{"formula": "AgGaP2Se6", "sg": "#163", "xc": "DFT-r2SCAN", "atomic volume [Å3/atom]": 25, "experiment": "volume 23.44 Å³/atom (diffraction)"}
{"formula": "Cs2AgF4", "sg": "#64", "xc": "r2SCAN+rVV10", "atomic volume [Å3/atom]": 21, "experiment": "Cs2AgF4 (I4/mmm): volume 21.27 Å³/atom (diffraction)"}
{"formula": "NiTaTe5", "sg": "#63", "xc": "r2SCAN+rVV10", "atomic volume [Å3/atom]": 27}
{"formula": "CsCd2PCl2", "sg": "#115", "xc": "DFT-r2SCAN", "atomic volume [Å3/atom]": 30}
{"formula": "K2CeCu2S4", "sg": "C2/m", "xc": "DFT-r2SCAN", "atomic volume [Å3/atom]": 23}
{"formula": "BaTh6Pt3", "sg": "#186", "xc": "DFT-r2SCAN", "atomic volume [Å3/atom]": 30}
{"formula": "Be11CP6", "sg": "#1", "xc": "r2SCAN+rVV10", "atomic volume [Å3/atom]": 12}
{"formula": "CsRbO", "sg": "#129", "xc": "r2SCAN+rVV10", "atomic volume [Å3/atom]": 26}
{"formula": "LuAu2Zn", "sg": "#225", "xc": "DFT-r2SCAN", "atomic volume [Å3/atom]": 19}
{"formula": "Tl2AuNbO4", "sg": "#12", "xc": "r2SCAN+rVV10", "atomic volume [Å3/atom]": 23}
{"formula": "Bi3SeS2I3", "sg": "#185", "xc": "r2SCAN+D4", "atomic volume [Å3/atom]": 34}
{"formula": "HfMoI2Br5", "sg": "Pc", "xc": "r2SCAN+U+rVV10", "atomic volume [Å3/atom]": 37}
{"formula": "Pt2CuGa", "sg": "#139", "xc": "DFT-r2SCAN", "atomic volume [Å3/atom]": 14}
{"formula": "Na4Sn5Bi3", "sg": "#160", "xc": "DFT-r2SCAN", "atomic volume [Å3/atom]": 33}
{"formula": "MgBePH", "sg": "P3m1", "xc": "r2SCAN+rVV10", "atomic volume [Å3/atom]": 12}
{"formula": "NaBe2F5", "sg": "#8", "xc": "r2SCAN+rVV10", "atomic volume [Å3/atom]": 11}
{"formula": "Li2V2O5", "sg": "C2/m", "xc": "DFT-r2SCAN", "atomic volume [Å3/atom]": 9}
{"formula": "TaVMn", "sg": "Imma", "xc": "DFT-r2SCAN", "atomic volume [Å3/atom]": 14}
{"formula": "TlMoCl4", "sg": "#2", "xc": "r2SCAN+rVV10", "atomic volume [Å3/atom]": 24}
{"formula": "NiAlSi", "sg": "#129", "xc": "DFT-r2SCAN", "atomic volume [Å3/atom]": 14}
{"formula": "MgHg2Cl6", "sg": "#12", "xc": "DFT-r2SCAN", "atomic volume [Å3/atom]": 25}
{"formula": "Sc2Fe3Ge", "sg": "#194", "xc": "DFT-r2SCAN", "atomic volume [Å3/atom]": 15}
{"formula": "CsHfO2F", "sg": "#123", "xc": "HSEsol", "atomic volume [Å3/atom]": 15}
{"formula": "Pt3Ga", "sg": "#127", "xc": "DFT-PBE", "atomic volume [Å3/atom]": 15, "experiment": "volume 14.76 Å³/atom (diffraction)"}